First-principles data

- Y₄Co₄Ga (C2/m): r²SCAN rigidity modulus 28 GPa, E 76 GPa
- SmCrTeO₆ (P3̄1c): PBE0 (remark: 4f moments left out) largest local moment 2.44 μB, magnetic polarization J 0.00 T, energy by which FM order is favored over the best competing order -4 meV per magnetic atom
- Bi₃SeS₂ (P3̄m1): rev-vdW-DF2 ρ 7.52 g/cm3, E_compound − E_competing phases 35 meV per atom, density of states at the Fermi level 0.10 per eV per atom
- SrMg2Ga2N4 (Cm): r²SCAN incompressibility 129 GPa
- KSrBr₃ (R3̄), (101̄4) facet: r2SCAN+rVV10 E_surf 0.2 J m⁻²
- chalcopyrite CuInS2 (I-42d): r2SCAN+rVV10 E_f -0.6 eV per atom [experimental value: formation enthalpy -221.7 kJ/mol]
- L12 Ni₃Sn: r²SCAN ρ 9.76 g/cm3, cohesive energy of the solid 4.43 eV per atom, density of states at the Fermi level 0.534 per eV per atom
- 2H-NbSe2 (P63/mmc): r2SCAN+rVV10 (remark: the magnetic order is undecided) largest local moment 0.54 μB, magnetic polarization J 0.15 T, magnitude of the spin polarisation of the Fermi-level density of states 55 %, energy by which FM order is favored over the best competing order 2 meV per magnetic atom
- 4H-BaMnO₃: HSE06 E_f -2.3 eV per atom
- Li₂BeGeS₄ (I4̄2m): HSE06 calculated minimum vertical gap between the valence and conduction bands 3.04 eV, calculated SOC-corrected band gap 3.00 eV
- Ca₂NdNbO₆ (P2₁): HSE06 (remark: 4f levels left out) calculated minimum vertical gap between the valence and conduction bands 5.50 eV
- Zn₂Si₂AsP₃ (C2), (210) facet: r²SCAN E_surf 1.0 J m⁻²